First-principles data

## W₃MoS₈, two-dimensional (2D) nanosheet
DFT-PBEsol results
lattice constant a: 6.291 Å
mean distance to the nearest neighbour: 2.397 Å
height between the outermost atoms: 3.130 Å

## Ca₆MnN₅ [P6₃/mcm], spin polarisation off
DFT-PBEsol results
lattice constant a: 6.150 Å
lattice constant c: 12.17 Å
density: 3.043 g/cm³
mean distance to the nearest neighbour: 2.171 Å
experimental value: Ca6MnN5 (P63/mcm): a = 6.227, c = 12.312 Å (powder X-ray diffraction)

## Ti₂Co₂NiSi₄ [P3m1], +0.75% equibiaxial strain in (112̄0)
DFT-PBEsol results
lattice constant a: 3.758 Å
lattice constant c: 10.21 Å
density: 5.153 g/cm³
mean distance to the nearest neighbour: 2.336 Å
shortest distance from Ni to its first shell of neighbours: 2.327 Å
longest distance from Ni to its first shell of neighbours: 2.514 Å

## Ba₈NBi₄F [C2/m]
DFT (LDA) results
lattice constant a: 18.92 Å
lattice constant b: 5.281 Å
lattice constant c: 10.51 Å
density: 6.474 g/cm³
mean distance to the nearest neighbour: 2.988 Å
β of the conventional cell: 106.1 °

## Ag₅Cl₄Br [C2/m], +1.5% equibiaxial strain in (001)
DFT-PBEsol results
lattice constant a: 13.05 Å
lattice constant b: 3.951 Å
lattice constant c: 9.284 Å
density: 6.061 g/cm³
mean distance to the nearest neighbour: 2.693 Å
shortest distance from Br to its first shell of neighbours: 2.767 Å

## DyCoSn [Pnma]
DFT-PBE results
lattice constant a: 7.295 Å
lattice constant b: 4.595 Å
lattice constant c: 7.289 Å
experimental value: a = 7.156, b = 4.546, c = 7.474 Å (diffraction, on the paper's own axes)

## diamond (C), P = 1.5 GPa
DFT (LDA) results
lattice constant a: 3.528 Å
density: 3.634 g/cm³
mean distance to the nearest neighbour: 1.528 Å
experimental value: C (diamond, Fd-3m) at ambient pressure: a = 3.56 Å, density = 3.5 g/cm³ (CVD)

## Eu₂Pt₃Si₅ [Ibam]
PBE+U results
lattice constant a: 10.10 Å
lattice constant b: 11.79 Å
lattice constant c: 6.076 Å
experimental value: a = 10.007, b = 11.666, c = 6.001 Å (293 K, diffraction, on the paper's own axes)

## baddeleyite (ZrO₂)
DFT-PBE results
lattice constant a: 5.192 Å
lattice constant b: 5.245 Å
lattice constant c: 5.380 Å
density: 5.668 g/cm³
mean distance to the nearest neighbour: 2.095 Å
β of the conventional cell: 99.66 °
experimental value: a = 5.148, b = 5.203, c = 5.316 Å (on the paper's own axes), density = 5.89 g/cm³ (baddeleyite)

## PtCuAsS₂ [Cmc2₁], uniaxial [010] strain of -2.4%
DFT-r2SCAN results
lattice constant a: 3.812 Å
lattice constant b: 15.45 Å
lattice constant c: 5.891 Å
density: 7.615 g/cm³
mean distance to the nearest neighbour: 2.282 Å
shortest distance from As to its first shell of neighbours: 2.272 Å
experimental value: PtCuAsS2 (Cmc21): a = 3.756, b = 15.876, c = 5.852 Å (diffraction, on the paper's own axes); unstrained PtCuAsS2 (daomanite, Ama2): density = 7.57 g/cm³

## PtTa₄C₄Sn [P3m1]
DFT-r2SCAN results
lattice constant a: 3.590 Å
lattice constant c: 14.20 Å
density: 11.38 g/cm³
mean distance to the nearest neighbour: 2.145 Å

## Mg₂C₂O₃S₃ [C2]
DFT-PBE results
lattice constant a: 8.116 Å
lattice constant b: 7.839 Å
lattice constant c: 5.845 Å
density: 1.941 g/cm³
mean distance to the nearest neighbour: 1.557 Å
β of the conventional cell: 93.93 °

## W₃MnCo₄P₄ [Pm], +1.6% equibiaxial strain in (010)
DFT-PBEsol results
lattice constant a: 5.887 Å
lattice constant b: 3.546 Å
lattice constant c: 6.756 Å
density: 11.38 g/cm³
mean distance to the nearest neighbour: 2.280 Å
shortest distance from Mn to its first shell of neighbours: 2.391 Å

## Cu2AgSn [Fm-3m]
DFT-r2SCAN results
lattice constant a: 6.304 Å
density: 9.375 g/cm³
mean distance to the nearest neighbour: 2.730 Å
shortest distance from Ag to its first shell of neighbours: 2.730 Å
longest distance from Ag to its first shell of neighbours: 2.730 Å

## GeSiN₂O [Cm], uniaxial [100] strain of -1.5%
DFT-PBE results
lattice constant a: 5.589 Å
lattice constant b: 9.207 Å
lattice constant c: 5.038 Å
density: 3.709 g/cm³
mean distance to the nearest neighbour: 1.720 Å
shortest distance from N to its first shell of neighbours: 1.725 Å

## Ta₂CrSi₆ [C222]
DFT-PBEsol results
lattice constant a: 4.618 Å
lattice constant b: 8.166 Å
lattice constant c: 6.458 Å
density: 7.940 g/cm³
mean distance to the nearest neighbour: 2.501 Å

## TaVS₅ [I4mm], P = 2 GPa
DFT-PBEsol results
lattice constant a: 6.242 Å
lattice constant c: 10.76 Å
density: 3.107 g/cm³
mean distance to the nearest neighbour: 2.190 Å
shortest distance from Ta to its first shell of neighbours: 2.224 Å
longest distance from Ta to its first shell of neighbours: 2.321 Å

## ScGa₂AlO₆ [R3], uniaxial [112̄0] strain of +0.5%
DFT-PBE results
lattice constant a: 5.092 Å
lattice constant c: 13.57 Å
density: 5.010 g/cm³
mean distance to the nearest neighbour: 1.942 Å
shortest distance from O to its first shell of neighbours: 1.905 Å
longest distance from O to its first shell of neighbours: 2.207 Å

## Ta₃CN₂ [Pmm2]
DFT-PBEsol results
lattice constant a: 2.913 Å
lattice constant b: 9.001 Å
lattice constant c: 5.254 Å
density: 14.05 g/cm³
mean distance to the nearest neighbour: 2.087 Å
shortest distance from N to its first shell of neighbours: 2.035 Å

## HfZrGe₂O₈ [C2/m], uniaxial [010] strain of +0.5%
DFT-PBE results
lattice constant a: 9.393 Å
lattice constant b: 6.194 Å
lattice constant c: 4.698 Å
density: 6.599 g/cm³
mean distance to the nearest neighbour: 1.962 Å
shortest distance from Hf to its first shell of neighbours: 2.058 Å

## ZnCdO₂ [P4/mmm], P = 3 GPa
DFT-PBEsol results
lattice constant a: 3.186 Å
lattice constant c: 4.492 Å
density: 7.640 g/cm³
mean distance to the nearest neighbour: 2.246 Å
shortest distance from O to its first shell of neighbours: 2.246 Å
longest distance from O to its first shell of neighbours: 2.253 Å

## thortveitite-type In₂Ge₂O₇, uniaxial [001] strain of +1.2%
DFT-PBEsol results
lattice constant a: 6.634 Å
lattice constant b: 8.825 Å
lattice constant c: 5.020 Å
density: 5.628 g/cm³
mean distance to the nearest neighbour: 1.825 Å
shortest distance from In to its first shell of neighbours: 2.122 Å
experimental value: In2Ge2O7 (C2/m): a = 6.647, b = 8.773, c = 4.918 Å (300 K, X-ray diffraction, on the paper's own axes)

## InSe, two-dimensional (2D) nanosheet
DFT-PBEsol results
lattice constant a: 3.996 Å
mean distance to the nearest neighbour: 2.640 Å
height between the outermost atoms: 5.339 Å

## CdZnW₂O₈ [P2], +1.5% equibiaxial strain in (100)
DFT-PBEsol results
lattice constant a: 4.763 Å
lattice constant b: 5.930 Å
lattice constant c: 5.080 Å
density: 7.796 g/cm³
mean distance to the nearest neighbour: 1.899 Å
shortest distance from O to its first shell of neighbours: 1.798 Å